Computed values

Pb2HfS4 (No. 55); mBEEF (remark: doubtful: it includes the strain energy of another functional's geometry); ΔEf -1.03 eV per atom
magnesium metasilicate post-perovskite (No. 63); PBE0; theoretical band gap 7.79 eV [observed: MgSiO3 (enstatite, Pbca): band gap = 8.8 eV (300 K, normal-incidence specular reflectance)]
MgTlAlTe4 (No. 82), using the MgInAlTe4 cell parameters; PET-OMAD-S (machine-learned potential); G_Hill 14.05 GPa; Hill-averaged Young's modulus 36.05 GPa; C11 39.46 GPa; C12 22.73 GPa; C13 21.74 GPa; C33 38.02 GPa
silver bismuth selenide (No. 160); DFT-LDA; volume 28.8 Å³ per atom [observed: AgBiSe2 (R-3m): volume = 24.77 Å³/atom (diffraction)]
h-tungsten trioxide (No. 191), (11-20) biaxial strain, ε = +2%; DD-RSH-CAM; theoretical min. direct gap 2.614 eV [observed: unstrained WO3 (P21/c): smallest direct gap = 3.5 eV (direct optical gap, photoelectrochemical)]
Pb2SnSi3C6 (P1); HSEsol; theoretical band gap 0.00 eV
TiV5Mo2 (No. 139); DFT (PBEsol); bulk modulus K 204 GPa
sodium selenate (No. 63), [010] axis strained uniaxially by -1.5%; DFT-LDA; hole effective mass mh* harmonically averaged over directions 2.977 m₀